- SnAsO4F (C2/m, monoclinic): HLE17 theoretical E_gap 2.7 eV
- Co2Ni (C2/m): r2SCAN density of states N(E) averaged over approximately EF ± 0.2 eV 0.890 states/eV per atom, spin polarization near EF -71.08 %, maximum atom-resolved spin moment 1.945 Bohr magnetons
- ZrNi2Zn3 (P6/mmm, hexagonal): PBEsol formation energy -0.4 eV atom⁻¹
- TaMoN2 (Pmma): PET-OMAD-S (machine-learned potential) (remark: without LO-TO splitting) highest Γ-point phonon frequency 651 cm^-1
- cubic sodium selenoantimonate, external pressure of 4.5 GPa: LDA cell volume per atom 22 Å³/atom [measured: Na3SbSe4 (I-43m) at ambient pressure: volume = 26.38 Å³/atom (diffraction)]
- Sr3SnSe (Pm-3m, cubic): r2SCAN Hill-averaged shear modulus GH 21.21 GPa, aggregate Young's modulus Y (VRH) 51.94 GPa, elastic tensor component C11 85.55 GPa, elastic tensor component C12 4.37 GPa, elastic tensor component C44 13.30 GPa
- cubic potassium hexabromoiridate(IV): AM05 density of states N(E) averaged over approximately EF ± 0.2 eV 0.909 states/eV per atom
- InGa5AsSb5 (P3m1, trigonal), [0001] axis strained by +2.4%, remaining dimensions unchanged: r2SCAN+D3(BJ) (remark: doubtful: the gap is so narrow that the bands may be crossed or inverted) theoretical lowest direct band-gap energy E_dir 0.035 eV